Computed values

| Compound | Space group | Case | expt. | Functional | Result |
|---|---|---|---|---|---|
| Ti3Cr2N5 | C2/m | -0.8% biaxial strain in the (010) plane | - | DFT-PBEsol | magnetization M 0.38 μB/atom |
| Nb7Co6 | R-3m | - | - | PET-OMat-S (machine-learned potential) | average volume per atom 14.5 A^3/atom |
| cubic perovskite SrNbO3 | Pm-3m | -1.5% uniaxial strain along [110], other dimensions held | - | DFT (LDA) | strain energy E_s 2.734 meV/atom; tension-positive uniaxial stress -4.811 GPa |
| Rb3RuF6 | I4/mmm | - | - | DFT-PBEsol | calculated density 3.946 g cm⁻³; average nearest-neighbour interatomic distance 2.199 Å; a-axis lattice constant 6.470 Å; unit-cell edge length c 9.479 Å; ⟨d⟩ from the Ru site to its 4 NNs 1.959 Å |
| In2GaAlO6 | P-6m2 | +2% biaxial strain in the (11-20) plane, other dimensions held | - | rSCAN | calculated E_g 2.13 eV |
| thortveitite-type In2Ge2O7 | C2/m | -1% uniaxial strain along [001] | unstrained In2Ge2O7 (C2/m): volume 12.54 Å³/atom (diffraction) | DFT-PBEsol | average volume per atom 13.0 A^3/atom |
| PbGe2C | P3m1 | - | - | rev-vdW-DF2 | E_f 0.53 eV per atom |
| Al4Zr2C5 | R-3m | -0.75% biaxial strain in the (0001) plane | - | DFT-r2SCAN | a-axis lattice constant 3.316 Å; unit-cell edge length c 41.13 Å; calculated density 4.458 g cm⁻³; average nearest-neighbour interatomic distance 2.083 Å; shortest Al–neighbor distance in the first coordination shell 1.937 Å; distance from aluminum to the furthest atom in its first coordination sphere 2.167 Å |
| Cr3Mn3Ag4O12 | F222 | - | - | PBE+U | E_f -1.42 eV per atom |
| 10H-ZnS | P63mc | +1.6% biaxial strain in the (0001) plane | - | DFT-r2SCAN | out-of-plane strain ε_⊥ for the (0001) orientation -0.891 % |
| HfOsSi | P-62m | +1.2% uniaxial strain along [11-20] | - | PET-OMAD-S (machine-learned potential) | strain energy E_s 1.801 meV/atom; tension-positive uniaxial stress 3.208 GPa |
| NaLiLa2Hf4O12 | P1 | - | - | DFT-r2SCAN | E_f -3.63 eV per atom |
| Sr2HfZrO6 | Amm2 | - | - | rVV10 | average volume per atom 14.5 A^3/atom |
| CdZn3S3Se | Pm | +1% biaxial strain in the (001) plane | - | GLLB-SC | calculated minimum direct band gap 2.858 eV |
| Ba2CaWO6 | I4/m | - | band gap 3.6 eV (powder, diffuse reflectance) | rVV10 | calculated E_g 2.89 eV |
| Ni | - | - | ordered moment 0.6 μB (fcc, for Ni, 0 K, neutron diffraction) | DFT-PBEsol | D(E) averaged from about 0.2 eV below to about 0.2 eV above E_F 1.650 states/eV per atom; average band velocity magnitude at E_F 2.854 10⁵ m/s; near-E_F spin polarization -79.52 %; maximum site-projected spin moment 0.628 μB |
| ordered Ga0.5Al0.5Sb | Cm | - | - | DFT-r2SCAN | conduction-band effective mass 0.09 m₀ |
| Ag2CoSnS4 | I-42m | - | - | DFT-PBEsol | average volume per atom 21.5 A^3/atom |
| ScAlO3 | R3c | +1.5% biaxial strain in the (0001) plane | unstrained ScAlO3 (perovskite, Pnma): density 4.28 g/cm³ | DFT-PBEsol | a-axis lattice constant 5.146 Å; unit-cell edge length c 12.99 Å; calculated density 4.011 g cm⁻³; average nearest-neighbour interatomic distance 1.930 Å; shortest Al–neighbor distance in the first coordination shell 1.893 Å; distance from aluminum to the furthest atom in its first coordination sphere 1.977 Å |
| MgAl2SiO6 | P-3m1 | - | - | PBEsol+D3(BJ) | conduction-band effective mass 0.46 m₀ |
| cubic perovskite YAlO3 | - | - | YAlO3 (P63/mmc): volume 12.34 Å³/atom (diffraction) | MACE-MPA-0+D3(BJ) (machine-learned potential) | average volume per atom 10.0 A^3/atom |
| GdHgPb | P63/mmc | - | - | DFT-PBE | average volume per atom 27.5 A^3/atom |
| NdRh3C | Pm-3m | +1.5% biaxial strain in the (001) plane | - | DFT-PBEsol | average volume per atom 14.7 A^3/atom |
| GeSi13 | R3m | +1% biaxial strain in the (0001) plane | - | Tersoff (force field) | average volume per atom 20.5 A^3/atom |